| Crystal | Symmetry | System | Theory | Remark | Calculated smallest direct gap [eV] | expt. |
|---|---|---|---|---|---|---|
| trigonal Se | P3221 | -1.5% uniaxial strain along [11-20] | HSE06@PBE | - | 0.994 | unstrained Se (P3221): smallest direct gap = 1.95 eV (at an unstated temperature) |
| ordered RuGe0.75Si0.25 | #146 | biaxially strained by -1% in the (0001) plane | HSE06@PBE | doubtful: the step to a band edge, which was taken from another method's bands, may not hold here | 0.362 | - |
| ordered Hg0.5Zn0.5S | #156 | - | DFT (PBEsol) | - | 0.215 | - |
| AgCsF2 | #166 | - | PBE+D3(BJ) | - | 2.012 | - |